Benchmark for cubic antiperovskite Ca3PbN

Resistivity at 300 K: calculated: DFT (PBEsol) 58.51 μΩ cm | expt.: 500 μΩ cm (polycrystal, 295 K, four-probe)
Band gap: calculated: DFT (r2SCAN) 0.00 eV; DFT (PBEsol) 0.00 eV; DFT (PBE) 0.00 eV | expt.: 0 eV (metallic, no gap)